First-principles data

PBEsol+D3(BJ) run on (100) Hg2MgSeTe2 surface [I-4m2], 9.2 Å thin film (remark: doubtful: it includes the strain energy of another functional's geometry) finished: surface energy = 0.41 J/m2
PBE+D3(BJ) run on orthorhombic tungsten ditelluride, Cl_Te center (site 3 of 4), site fraction 1/16 finished: substitution energy E_sub = -0.19 eV
DFT-r2SCAN run on Al2ScGaN4 [Cm] finished: εs = 32.2
DFT-PBE run on alpha-CaAlF5 [C2/c], Pb substituting for Al, 1 in 4 finished: cell length a = 9.014 angstrom, cell parameter along the b axis = 6.536 angstrom, lattice parameter c = 7.699 angstrom, average distance from the impurity site to the 6 nearest atoms = 2.238 angstrom, change in cell volume per atom = 7.343 %
DFT-PBEsol run on Hf4TiN5 [I4/mmm] finished: near-Fermi-level density of states (DOS, window half-width ≈ 0.2 eV) = 0.352 states/eV per atom, Hill shear modulus = 176.7 GPa, E_Hill = 438.6 GPa, elastic stiffness constant C11 = 512.3 GPa, elastic stiffness constant C12 = 229.3 GPa, elastic stiffness constant C13 = 115.5 GPa
DFT-PBEsol run on NiSb2 [Pnnm] finished: V/N = 20.6 Å^3/atom [experimental value: volume 20.95 Å³/atom (diffraction)]
DFT-PBEsol run on In2Ga3AlP6 [P3m1], V_Ga× center (site 3 of 3), vs. pure elements, 36 atoms/cell (remark: doubtful) finished: energy of formation = 4.38 eV
HSE06@PBE run on (101) NaGaTe2 surface [I4/mcm], 10.4 Å thin film finished: E_vac − E_VBM = 5.33 eV
DFT-PBEsol run on Zn6Se3Te2S [P1] finished: me* = 0.07 m_e
DFT-r2SCAN run on CuBiOTe [P4/nmm], Ni_Cu center, site fraction 1/8 finished: near-Fermi-level density of states (DOS, window half-width ≈ 0.4 eV) = 0.202 states/eV per atom
PBE+D3(BJ) run on tellurium-I finished: cell length a = 4.316 angstrom, lattice parameter c = 5.967 angstrom [experimental value: a = 4.46 Å (trigonal)]
DFT-PBE run on (110) VMnN surface [I41md], 4.2 Å thin film (remark: doubtful) finished: near-Fermi-level density of states (DOS, window half-width ≈ 0.2 eV) = 0.770 states/eV per atom, spin polarization near EF = -25.19 %, largest local spin magnetic moment μ_spin = 1.998 Bohr magnetons
DFT-PBE run on SnPbSi6 [R3m], neutral Sn vacancy, 32-atom cell, from the pure elements finished: energy of formation = 1.49 eV
DFT-PBEsol run on (100) Si3C2Ge surface [Imm2], 6.4 Å thin film finished: E_vac − E_VBM = 5.15 eV
DFT-PBE run on (10-10) vanadium aluminum carbide MAX phase surface, 7.6 Å thin film finished: surface energy = 3.02 J/m2
AM05 run on HfZr2TiO8 [P-1] finished: V/N = 12.0 Å^3/atom